Tl₂ZrSeS₂ (space group P2₁/m, #11); HSE06+D3; formation energy: -1.09 eV/atom
chalcopyrite LiGaTe₂; HSE06+D3; calculated smallest direct band-gap energy Eg,dir: 2.83 eV; calculated fundamental gap including spin–orbit effects: 2.16 eV; ρ: 4.94 g/cc; E_hull (compound itself excluded from the hull): -11 meV atom⁻¹ [experiment: band gap = 2.41 eV]
BaRhSn₄ (space group Cmcm, #63); r2SCAN meta-GGA; net magnetic moment μ: 0.00 μB/atom
MnNi₅ (space group Cmmm, #65), He interstitial (Heᵢ); r2SCAN meta-GGA; binding energy of an extra helium atom to the host lattice: -4.44 eV; ΔV on adding one He atom: 8.6 Å3; change in total magnetization of the cell upon insertion of one He atom: 0.34 μB
Y₂Te₂Se (space group R-3m, #166); the single-layer tool (HSE06, on r2SCAN+rVV10's structure); Eg (HSE06, freestanding monolayer): 1.64 eV
Zn4TeSe3 (space group Pmm2); r2SCAN meta-GGA; r2SCAN high-frequency relative permittivity: 6.81
La₇InNb₂₄O₇₂ (space group Cm, #8); r2SCAN meta-GGA; net magnetic moment μ: 0.00 μB/atom
AgHg2GaTe4 (space group I-4); r2SCAN+rVV10; ρ: 6.98 g/cc; E_hull (compound itself excluded from the hull): 5 meV atom⁻¹; cohesion energy: 2.44 eV/atom
Er4PSe3 (space group Cmmm); r2SCAN meta-GGA; volume per atom: 22.7 Å³ per atom
Ba₈V₇O₂₂ (space group C2/m, #12); r2SCAN+U (remark: the magnetic order is undecided); net magnetic moment μ: 0.19 μB/atom
ScNi₄Sn (space group F-43m, #216); r2SCAN meta-GGA; ρ: 8.29 g/cc; E_hull (compound itself excluded from the hull): -20 meV atom⁻¹; cohesion energy: 4.67 eV/atom; N(EF): 0.72 per eV per atom
Ca3SnSi2O9 (space group P21/c); derived from HSE06, and from the study of self-trapping (r2SCAN, with the carrier's self-interaction removed), with any spin-orbit correction; calculated self-trapped electron level above the VBM (any SOC correction included in the gap): 3.13 eV